Computed values

formula; space group; system; functional; remark; result; experiment
KZn4P3; R-3m; -; DD-r2SCANH with spin-orbit coupling; -; Eg^dir − Eg (DD-r2SCANH) 0.28 eV; -
BaSr2Mn2Si4O14; C2; -; r2SCAN; -; heat of formation -2.99 eV atom⁻¹; -
Fe2Ni; Cmcm; -; r2SCAN; -; bulk modulus K 185 GPa; Fe2Ni (alloy, Fm-3m): bulk modulus = 101.6 GPa (298 K, adiabatic)
cubic La2O3; Ia-3; -; BSE on r2SCAN; -; "linear dichroism in O K-edge XAS 0.00 Mb; redshift of the first oxygen K-edge peak from the conduction band onset by the Bethe-Salpeter equation 0.2 eV"; -
CaTiO3; R-3c; (02-21) facet; r2SCAN; -; surface energy 1.25 J/m2; -
CrAsO4; Pnma; -; r2SCAN with the gap of HSE06, with independent particles; -; "k_film(365 nm) 0.00; refractive index n of the film at 365 nm 2.05"; -
Nb5Se4; I4/m; -; r2SCAN; -; cell volume per atom 18.9 A^3/atom; -
Mg3WO6; R-3; -; r2SCAN; -; "calculated density 5.38 g/cm3; E_compound − E_competing phases 33 meV/atom; cohesive energy Ec 5.76 eV atom⁻¹"; -
Gd3SbO3; C2/m; -; Boltzmann equation in r2SCAN; without scattering by spins; "ratio of the largest to the smallest principal lattice thermal conductivity at 300 K calculated with r2SCAN 1.91; lowest directional κL at 300 K (r2SCAN) 1.97 W m-1 K-1; direction-averaged lattice contribution to the thermal conductivity at 300 K from Boltzmann transport theory at the r2SCAN level 2.65 W m-1 K-1"; -
Zr5Ga2C3; R-3m; -; r2SCAN; -; bulk modulus K 147 GPa; -
BaAuSi; P-6m2; -; r2SCAN; -; heat of formation -0.66 eV atom⁻¹; -
rock-salt LaSb; Fm-3m; -; r2SCAN+rVV10; -; "calculated density 6.21 g/cm3; E_compound − E_competing phases -270 meV/atom; cohesive energy Ec 5.03 eV atom⁻¹; DOS(EF) 0.07 per eV per atom"; cohesive energy = 913 kJ/mol (heats of formation)
TiVB4; P6/mmm; -; r2SCAN; -; "ρ(300 K) for 8 nm × 8 nm wire (r2SCAN, SOC-corrected where applicable) 17.8 micro-ohm cm; electron Drude lifetime τD at T = 300 K from r2SCAN, with spin–orbit correction if any 19.0 fs; ρph(77 K) from Ziman's formula (r2SCAN, with any SOC correction) 0.30 micro-ohm cm; plasma frequency ωp (r²SCAN, with any spin-orbit correction) 5.68 eV; temperature coefficient of the phonon-limited resistivity at 300 K (r2SCAN, with any spin-orbit correction) 0.505 % per K; electrical resistivity anisotropy ratio (max/min) 1.17"; -
KBaGdMo3O12; C2; -; r2SCAN+U; without LO-TO splitting; highest Γ-point phonon frequency 941 cm^-1; -
IrCu3; Pnma; -; r2SCAN; -; heat of formation 0.03 eV atom⁻¹; -
orthorhombic LaYO3; Pnma; -; r2SCAN+rVV10; -; cell volume per atom 15.1 A^3/atom; -